Calculated properties

NbSi4C5 (Cm), P substituting for C (next to 4 Si), 1 in 25 | DFT-r2SCAN (remark: doubtful: it includes the strain energy of another functional's geometry) | energy of substitution: 1.11 eV
Li2AuAlAs2 (R3m, no. 160), Cd dopant on a Li site (10-fold site), 25% Cd | DFT-PBEsol | a-axis length: 4.404 Å | c-axis lattice parameter: 20.95 Å | average bond length at the dopant site (10 nearest neighbors): 3.044 Å | volume change per atom: 9.264 %
L12 MnNi3 (Pm-3m), (111) surface, 6.1 Å film | DFT-PBE (remark: doubtful: it includes the strain energy of another functional's geometry) | specific surface energy: 2.34 J/m²
GeNiSi, slab model of the (110) surface, about 8 Å thick, with Fe for the outermost Si | AM05 | work function: 4.51 eV
PbGe(1 1 0) surface (F-43m, no. 216), 11.4 Å film | DFT-PBE | specific surface energy: 0.50 J/m²
thortveitite-type Cd2As2O7(1 1 0) surface (C2/m, no. 12), 16.4 Å film | PBE+D3 (remark: doubtful: it includes the strain energy of another functional's geometry) | specific surface energy: 0.51 J/m²
HfZrSSe3 (P3m1, no. 156) | PBE+D3(BJ) | a-axis length: 3.701 Å | c-axis lattice parameter: 11.94 Å
1T-Nb2CS2, two-dimensional (2D) nanosheet, 2 layers | PBE+D3(BJ) | electronic DOS in a window of about ±0.2 eV centered on the Fermi energy: 0.279 states/eV per atom
Mo | r2SCAN+rVV10 | electronic DOS in a window of about ±0.2 eV centered on the Fermi energy: 0.563 states/eV per atom | average v_F: 8.360 10⁵ m/s
Bi2Sb2S3Te3 (Cm, no. 8), neutral vacancy on the Bi sublattice (next to 6 S), 30-atom cell, from the pure elements | rev-vdW-DF2 | formation energy: 2.57 eV
ScInAl2O6 (R3, no. 146) | DFT (LDA) | calculated largest spacing between adjacent energy levels near the Fermi level: 3.302 eV | calculated occupied-unoccupied gap: 3.302 eV
3R-MoSe2 (R3m), sheet, 3 layers | DFT (LDA) | cleaving energy: 0.21 J/m²
Pd4Se (P-421c, no. 114) | DFT-r2SCAN | cell volume per atom: 15.9 Å^3/atom
TiMoS2Te2 (P3m1, no. 156), In dopant on a Ti site, 1 in 4 | rev-vdW-DF2 | energy of substitution: 3.05 eV
Cd2HgSeTe2(11-20) surface (P3m1, no. 156), 9.0 Å film | DFT (LDA) | calculated smallest valence-to-conduction band gap at the same k-point: 1.000 eV
Ru3Al (Fm-3m, no. 225), neutral vacancy on the Ru sublattice (next to 8 Ru), 32-atom cell, Al-rich | DFT-r2SCAN (remark: doubtful: it includes the strain energy of another functional's geometry) | formation energy: 0.81 eV
WGeSi(1 0 0) surface (I4mm, no. 107), 4.9 Å film | DFT-PBE (remark: doubtful: it includes the strain energy of another functional's geometry) | specific surface energy: 2.10 J/m²
RbAu(1 1 0) surface (Pm-3m, no. 221), 17.8 Å film | RPBE | CBM depth below vacuum: 2.52 eV
ordered AlAs0.5Sb0.5 (P-4m2, no. 115) | HSEsol | calculated VBM–CBM gap: 1.79 eV
Cu2AlGaS4 (I-4) | PET-OMAD-S (machine-learned potential) | ΔE_mix vs. I-42d CuAlS2 and I-42d CuGaS2: 1.068 meV/atom
brookite TiO2(0 1 0) surface, 4.6 Å film | HSEsol | valence band maximum below the vacuum level: 9.26 eV [measured: TiO2 (phase not stated): ionisation energy = 7.3 eV]
orthorhombic tridymite (SiO2) (C2221), (110) surface, 4.4 Å film | DFT-PBE | specific surface energy: 0.51 J/m² [measured: SiO2 (amorphous): mean surface energy = 0.259 J/m² (296 K, heat of solution)]
In2GaP3(0 1 0) surface (Imm2, no. 44), 12.1 Å film | DFT (LDA) | calculated smallest valence-to-conduction band gap at the same k-point: 1.056 eV
Zn2SSe (P-4m2), neutral Zn vacancy, 32-atom cell | DFT-PBE (remark: doubtful: the moment doesn't fit the electron count, so bands are partly filled on this k-mesh) | M_tot per cell: 0.889 μ_B | maximum spin magnetic moment on a single atom: 0.103 μ_B
Ti3TaSi8 (Cm, no. 8), neutral vacancy on the Si sublattice (site 1 of 6), 24-atom cell, from the pure elements | revPBE | formation energy: 0.18 eV
Fe2CoNi (P4/mmm, no. 123), Ga dopant on a Co site, 25% Ga | DFT-PBE | electronic DOS in a window of about ±0.4 eV centered on the Fermi energy: 0.886 states/eV per atom | near-E_F spin polarization: -35.80 % | M_tot per cell: 26.41 μ_B | maximum spin magnetic moment on a single atom: 2.470 μ_B
Sn2Si7Ge (Cm) | GFN1-xTB (tight binding) | ΔE_mix vs. C2/m SnGe4 and C2/m SnSi4: -37.02 meV/atom
wurtzite InAs (P63mc) | DFT-PBEsol | ΔH_f: -0.19 eV atom⁻¹ [measured: InAs (F-43m): formation enthalpy = -60 kJ/mol, or -0.31 eV/atom (298 K, thermochemical tables)]
tetragonal WSi2(1 1 0) surface (I4/mmm, no. 139), 11.3 Å film | r2SCAN+SOC | work function: 4.26 eV [measured: WSi2 (I4/mmm): work function = 4.62 eV]
fluorite-type AuGa2(1 1 0) surface, 8.8 Å film | DFT-PBE | calculated VBM–CBM gap: 0.00 eV [measured: bulk AuGa2 (CaF2 type, Fm-3m): band gap = 0 eV (a metal, no gap)]
BAlAs2 (P-4m2, no. 115), neutral vacancy on the As sublattice, 32-atom cell | DFT-PBE | M_tot per cell: 1 μ_B | maximum spin magnetic moment on a single atom: 0.062 μ_B
TiMoN(1 0 0) surface (I-4m2, no. 119), 8.4 Å film | MACE-MPA-0 (machine-learned potential) | specific surface energy: 1.96 J/m²